Formula  Symmetry  Case  Functional  Remark  Result  measured
NbRu3  P63/mmc, no. 194  -  HSE06  -  average DOS within approximately ±0.2 eV of the Fermi level 0.835 states/eV per atom  -
In2LaO6Sc  R-3, no. 148  uniaxially strained by -0.8% along [11-20]  PBEsol  -  calculated smallest valence-to-conduction band gap at the same k-point 2.905 eV  -
Pb6SSe5  C2/m, no. 12  +0.5% (100) biaxial strain  HSE06  -  calculated bandgap energy 0.76 eV  -
ordered Ga0.5Al0.5Sb  Pmc21, no. 26  -  r2SCAN  -  lowest zone-center optical phonon frequency (negative if imaginary) 43.84 cm⁻¹; lattice thermal conductivity (κxx + κyy + κzz)/3 at 300 K 38.38 W/m·K; average κL at 300 K (isotopically pure) 39.14 W/m·K  -
AlCaOSb  P63mc, no. 186  -  r2SCAN  -  atomic volume 21.7 Å³ per atom  -
ilmenite-type sodium manganese trichloride  -  -  SevenNet-l3i5 (machine-learned potential)  -  atomic volume 24.0 Å³ per atom  volume 23.36 Å³/atom (diffraction)
BiCaO6P  P312, no. 149  -  r2SCAN  doubtful  hole eff. mass (directional harmonic avg.) 4.100 m_0  -
AlFe2Zr2  Immm, no. 71  -  HSE06  without LO-TO splitting  highest-frequency Γ mode without LO–TO splitting 330 cm⁻¹  -
Pd2SrZr  P4/mmm, no. 123  -  r2SCAN  -  atomic volume 22.1 Å³ per atom  -
Ba4Ga3Si5  P3m1, no. 156  -  MS-B86bl  -  average DOS within approximately ±0.4 eV of the Fermi level 0.401 states/eV per atom; energy of mixing ΔE_mix (reference states: BaSi2 and BaGa2, both in space group P-3m1) -17.70 meV per atom  -
SrTiIrGa  F-43m  -  PBEsol  -  calculated smallest valence-to-conduction band gap at the same k-point 0.789 eV  -
Cu2O2Sr  I41/amd, no. 141  uniaxially strained by +2% along [001]  PBEsol  -  total (electronic + ionic) dielectric constant 13.9  -